Computed values

Heusler InMnNi2
functional: GGA-PBEsol
cell parameter a: 5.957 angstrom
measured: a = 6.071 Å (L2_1, X-ray diffraction)

1T-CrTe2 in P-3m1
functional: rev-vdW-DF2
cell parameter a: 3.803 angstrom
unit-cell edge length c: 6.069 angstrom
measured: a = 3.79, c = 6.1 Å (1T, quoted from earlier experiment)

Ru2SiTi in #225
functional: AM05
cell parameter a: 5.927 angstrom
measured: a = 5.96 Å (L2_1, powder, XRD Rietveld refinement)

fangite (AsS4Tl3)
functional: revTPSS
cell parameter a: 8.964 angstrom
b: 10.795 angstrom
unit-cell edge length c: 9.163 angstrom
measured: a = 8.894, b = 10.855, c = 9.079 Å (diffraction, on the paper's own axes)

SrGa2S4 in Fddd
functional: B3LYP
cell parameter a: 12.451 angstrom
b: 20.969 angstrom
unit-cell edge length c: 21.485 angstrom
measured: a = 12.222, b = 20.501, c = 20.843 Å (orthorhombic layered, single crystal, 293 K, Fddd setting, single-crystal XRD, on the paper's own axes)

FeAl2O4 in Fd-3m
functional: HSE
cell parameter a: 8.139 angstrom
measured: a = 8.135 Å (hercynite (spinel))

rutile TiO2 in P42/mnm
functional: HSE
cell parameter a: 4.581 angstrom
unit-cell edge length c: 2.944 angstrom
measured: a = 4.59, c = 2.96 Å (powder, X-ray diffraction)

L12 YPd3 in Pm-3m
functional: r2SCANh
cell parameter a: 4.088 angstrom
measured: a = 4.068 Å (diffraction)

Cu2O5S2Sc2Sr3 in #139
functional: rev-vdW-DF2
cell parameter a: 4.072 angstrom
unit-cell edge length c: 25.784 angstrom
measured: a = 4.076, c = 25.985 Å (diffraction)

B4La in #127
functional: revPBE
cell parameter a: 7.343 angstrom
unit-cell edge length c: 4.202 angstrom
measured: a = 7.323, c = 4.181 Å (tetragonal)

YNiC2 in Amm2
functional: MS2
cell parameter a: 3.598 angstrom
b: 4.447 angstrom
unit-cell edge length c: 6.019 angstrom
measured: a = 3.572, b = 4.507, c = 6.032 Å (single crystal, 320 K, single-crystal X-ray diffraction, on the paper's own axes)

MnP-type GePt in #62
functional: OFR2
cell parameter a: 5.753 angstrom
b: 3.706 angstrom
unit-cell edge length c: 6.085 angstrom
measured: a = 5.719, b = 3.697, c = 6.084 Å (diffraction, on the paper's own axes)

Nd2Te3 in #62
functional: B3LYP
cell parameter a: 12.466 angstrom
b: 4.491 angstrom
unit-cell edge length c: 12.383 angstrom
measured: a = 12.186, b = 4.387, c = 11.869 Å (153 K, diffraction, on the paper's own axes)

GeK4P4S12 in #15
functional: rVV10
cell parameter a: 11.955 angstrom
b: 7.758 angstrom
unit-cell edge length c: 23.324 angstrom
β angle: 99.30 deg

alpha-CV2
functional: optB86b-vdW
cell parameter a: 4.519 angstrom
b: 5.717 angstrom
unit-cell edge length c: 5.006 angstrom
measured: a = 4.57, b = 5.742, c = 5.026 Å (diffraction, on the paper's own axes)

orthorhombic CaGeO3 perovskite
functional: r²SCAN
cell parameter a: 5.285 angstrom
b: 7.449 angstrom
unit-cell edge length c: 5.261 angstrom
measured: a = 5.269, b = 7.445, c = 5.261 Å (diffraction, on the paper's own axes)

hexagonal GeO2
functional: HSE
cell parameter a: 5.069 angstrom
unit-cell edge length c: 5.700 angstrom
measured: a = 4.972, c = 5.684 Å (trigonal, C8 type)

TlBiS2 in R-3m
functional: HSE
cell parameter a: 4.119 angstrom
unit-cell edge length c: 22.323 angstrom
measured: a = 4.104, c = 21.93 Å (X-ray diffraction)

Ba2O18Te3V4 in #15
functional: MS2
cell parameter a: 19.881 angstrom
b: 5.654 angstrom
unit-cell edge length c: 14.841 angstrom
β angle: 99.26 deg

PrPt in #62
functional: MS2
cell parameter a: 7.333 angstrom
b: 4.563 angstrom
unit-cell edge length c: 5.684 angstrom

chalcopyrite As2SnZn in #122
functional: r2SCAN+D4
cell parameter a: 5.843 angstrom
unit-cell edge length c: 11.720 angstrom
measured: a = 5.851, c = 11.704 Å (chalcopyrite, 298 K)

Ge2MnNa2Se6 in #140
functional: PBE0
cell parameter a: 8.045 angstrom
unit-cell edge length c: 19.154 angstrom
measured: a = 7.772, c = 19.077 Å (153 K, diffraction)

paramelaconite (Cu4O3)
functional: GGA-PBE
cell parameter a: 5.923 angstrom
unit-cell edge length c: 9.856 angstrom
measured: a = 5.837, c = 9.932 Å (diffraction)

BaHgS2 in #26
functional: HSE
cell parameter a: 4.236 angstrom
b: 14.467 angstrom
unit-cell edge length c: 7.397 angstrom
measured: a = 4.217, b = 14.409, c = 7.335 Å (296 K, diffraction, on the paper's own axes)

UN in Fm-3m
functional: revTPSS
cell parameter a: 4.832 angstrom
measured: a = 4.889 Å (polycrystal, 92.2% dense, X-ray diffraction)

BiTe2Tl in #166
functional: BLYP
cell parameter a: 4.714 angstrom
unit-cell edge length c: 24.772 angstrom
measured: a = 4.509, c = 23.13 Å (F5_1)

wurtzite InN in P63mc
functional: optB86b-vdW
cell parameter a: 3.556 angstrom
unit-cell edge length c: 5.753 angstrom
measured: a = 3.544 Å

L10 RhTi
functional: AM05
cell parameter a: 2.921 angstrom
unit-cell edge length c: 3.373 angstrom
measured: a = 2.951, c = 3.354 Å (diffraction)

monoclinic AlF6Na3
functional: r2SCAN0
cell parameter a: 5.320 angstrom
b: 5.549 angstrom
unit-cell edge length c: 9.301 angstrom
β angle: 124.57 deg
measured: a = 5.392, b = 5.601, c = 7.756 Å (monoclinic alpha phase, powder, 5 K, P21/n setting, neutron diffraction, on the paper's own axes)

rock-salt CTa in #225
functional: r2SCAN+rVV10
cell parameter a: 4.454 angstrom
measured: a = 4.456 Å

half-Heusler IrMnSn
functional: vdW-DF3-opt2
cell parameter a: 6.100 angstrom
measured: a = 6.182 Å (diffraction)

marcasite-type As2Ru
functional: AM05
cell parameter a: 5.421 angstrom
b: 6.157 angstrom
unit-cell edge length c: 2.957 angstrom
measured: a = 5.41, b = 6.17 Å (on the paper's own axes)